{"formula": "MnP-type PdGe", "sg": "Pnma", "xc": "revPBE+D3", "volume [Å³ per atom]": 15.6, "lab value": "volume 15.75 Å³/atom (diffraction)"}
{"formula": "β-ferrous sulfate", "xc": "r2SCAN meta-GGA", "volume [Å³ per atom]": 11.8, "lab value": "volume 11.81 Å³/atom (293 K, diffraction)"}
{"formula": "L12 LiAl3", "xc": "LAK", "volume [Å³ per atom]": 15.8}
{"formula": "NaInSe2", "sg": "R-3m", "xc": "SCAN", "volume [Å³ per atom]": 23.8, "lab value": "volume 23.79 Å³/atom (diffraction)"}
{"formula": "K2PdSe10", "sg": "Pbam", "xc": "vdW-DF3-opt2", "volume [Å³ per atom]": 28.3}
{"formula": "Hf2Au intermetallic", "sg": "No. 139", "xc": "PBE0", "volume [Å³ per atom]": 20.5, "lab value": "volume 20.19 Å³/atom (diffraction)"}
{"formula": "cubic cesium sodium iron chloride", "xc": "PBE+D3", "volume [Å³ per atom]": 27.7, "lab value": "volume 27.64 Å³/atom (300 K, diffraction)"}
{"formula": "zinc oxide", "xc": "HSE06+D3", "volume [Å³ per atom]": 11.7, "lab value": "volume 11.90 Å³/atom (298 K, diffraction)"}
{"formula": "sodium vanadium oxide NaV2O4", "sg": "No. 15", "xc": "PBE+U", "volume [Å³ per atom]": 12.4, "lab value": "volume 11.58 Å³/atom (293 K, diffraction)"}
{"formula": "Li2EuGeS4", "sg": "No. 121", "xc": "r2SCAN meta-GGA", "volume [Å³ per atom]": 20.6}
{"formula": "molybdenum oxydichloride", "sg": "No. 12", "xc": "r2SCANh", "volume [Å³ per atom]": 20.2}
{"formula": "orthorhombic yttrium fluoride", "xc": "GGA-PBEsol", "volume [Å³ per atom]": 11.8, "lab value": "volume 11.96 Å³/atom (diffraction)"}